PBE+U predicts that B1 gadolinium mononitride has a density of states within about 0.2 eV of the Fermi level of 0.041 states/eV per atom, a spin polarisation near the Fermi level of 95.35 % and a largest spin moment on one atom of 7.031 μB. As measured, GdN (Fm-3m) has an ordered moment of 7 μB (film, 79.4 nm, for Gd, SQUID saturation magnetisation). TPSS gives intermetallic Ti₄MoAl₃ (No. 8) (remark: doubtful: the average over energy may be far from the value at the Fermi level itself, and can even change the other way) a density of states within about 0.2 eV of the Fermi level of 0.784 states/eV per atom. DFT-LDA gives VPtTe₄ (vanadium platinum telluride) (No. 10) (+3% (100) biaxial strain) a density of states within about 0.2 eV of the Fermi level of 0.755 states/eV per atom, a spin polarisation near the Fermi level of 52.48 % and a largest spin moment on one atom of 1.530 μB. TPSS predicts that FeMn2CSi (P4/mmm) has a density of states within about 0.2 eV of the Fermi level of 0.766 states/eV per atom, a spin polarisation near the Fermi level of -29.93 % and a largest spin moment on one atom of 1.089 μB. DFT (PBEsol) predicts that PtPd₄CoSi₃ (platinum palladium cobalt silicide) (No. 6) (applied [001]–[010] shear of +6.75%) has a density of states within about 0.2 eV of the Fermi level of 0.477 states/eV per atom, a spin polarisation near the Fermi level of -40.10 %, a largest spin moment on one atom of 0.808 μB, an energy relative to the unstrained cell of 20.50 meV/atom and a shear stress of 7.056 GPa. DFT (PBE) gives bcc ruthenium metal (external pressure of 4 GPa) a density of states within about 0.2 eV of the Fermi level of 1.965 states/eV per atom and an enthalpy relative to the hcp structure of 635.6 meV/atom. DFT (r2SCAN) gives TaWSe3Te (P3m1) a density of states within about 0.2 eV of the Fermi level of 0.518 states/eV per atom. LDA (VWN) predicts that KLaTiNbO₆ (No. 216) has a density of states within about 0.2 eV of the Fermi level of 0.211 states/eV per atom. MS2 predicts that CuHg₄As₃ (copper mercury arsenide) (No. 187) has a density of states within about 0.2 eV of the Fermi level of 0.373 states/eV per atom. DFT (PBE) gives LaFeCrO₄ (lanthanum iron chromium oxide) (No. 160) (remark: doubtful) a density of states within about 0.2 eV of the Fermi level of 0.528 states/eV per atom. DFT-LDA gives h-gallium(II) telluride a density of states within about 0.2 eV of the Fermi level of 0.022 states/eV per atom. LAK predicts that GaAlNAs (P3m1) has a density of states within about 0.2 eV of the Fermi level of 0.110 states/eV per atom.